{"compound": "orthorhombic Na2PtS2", "space_group": "No. 36", "method": "r2SCAN+SOC", "average volume per atom [Å³ per atom]": 20.0}
{"compound": "tetragonal ZrV5Au2", "space_group": "No. 115", "method": "GGA-PBEsol", "near-Fermi-level density of states (DOS, window half-width ≈ 0.4 eV) [states/eV per atom]": 1.304, "Voigt–Reuss–Hill shear modulus [GPa]": 65.95, "Young's modulus (Voigt–Reuss–Hill average) [GPa]": 176.6, "maximum phonon frequency at Γ (simulation cell) [cm^-1]": 289.2, "alloy formation enthalpy from the Pm-3n parent compounds V3Au and Zr3Au [meV/atom]": 65.77, "Voigt-Reuss-Hill Poisson ratio ν_VRH": 0.339}
{"compound": "monoclinic PdS2Cl2", "space_group": "No. 12", "method": "rVV10", "average volume per atom [Å³ per atom]": 21.3}
{"compound": "rhombohedral Nb4Se7S", "space_group": "No. 160", "method": "r2SCAN+D3(BJ)-ATM", "formation energy from the elements [eV atom⁻¹]": -1.03}
{"compound": "triclinic PtGe3S4Se2Te2", "space_group": "No. 1", "method": "HSE06+D3(BJ)", "calculated min. direct gap [eV]": 0.748}
{"compound": "NbW2", "space_group": "Cmme", "method": "GGA-PBEsol", "near-Fermi-level density of states (DOS, window half-width ≈ 0.2 eV) [states/eV per atom]": 0.482, "orientationally averaged unscreened plasma frequency [eV]": 6.586, "orientation-averaged ρλ product [10⁻¹⁶ Ω m²]": 9.275}
{"compound": "tetragonal Ti5Ru", "space_group": "No. 123", "method": "PET-OMat-S (machine-learned potential)", "average volume per atom [Å³ per atom]": 16.4}
{"compound": "rhombohedral InGa6N7", "space_group": "No. 160", "method": "r²SCAN", "electron band mass [m0]": 0.15}
{"compound": "orthorhombic PH2F3", "space_group": "No. 63", "system": "at 1 GPa", "method": "HSE06+D3", "lowest optical phonon frequency at Γ (imaginary shown as negative) [cm^-1]": -34.53}
{"compound": "orthorhombic Sr6SiGeO2", "space_group": "No. 44", "system": "at 1 GPa", "method": "PET-OMAD-S (machine-learned potential)", "lowest optical phonon frequency at Γ (imaginary shown as negative) [cm^-1]": 14.60}
{"compound": "tetragonal Mn2Ru4Al3In3", "space_group": "No. 139", "system": "on the lattice of Mn2Fe4Al3In3", "method": "GGA-PBEsol", "remark": "doubtful: it relaxed to a cell whose proportions differ from the given one's by over 8%", "lowest optical phonon frequency at Γ (imaginary shown as negative) [cm^-1]": 87.20}
{"compound": "CsCl-type MnZn", "method": "r²SCAN", "average volume per atom [Å³ per atom]": 14.4, "expt.": "volume 14.47 Å³/atom (diffraction)"}
{"compound": "tetragonal TaAl", "space_group": "No. 141", "method": "optB88-vdW", "remark": "doubtful: it includes the strain energy of another functional's geometry", "formation energy from the elements [eV atom⁻¹]": -0.17, "expt.": "TaAl (phase not stated): formation enthalpy -19.2 kcal/mol (298 K)"}
{"compound": "IrNiSi4", "space_group": "R-3m", "method": "PET-OMat-S (machine-learned potential)", "remark": "without LO-TO splitting", "maximum zone-center phonon frequency (no LO-TO splitting) [cm^-1]": 389}
{"compound": "Ti2NbSi2", "space_group": "P4/mbm", "method": "WC", "average volume per atom [Å³ per atom]": 15.2}
{"compound": "orthorhombic BaSrCa2I8", "space_group": "No. 71", "method": "r²SCAN", "electron band mass [m0]": 0.60}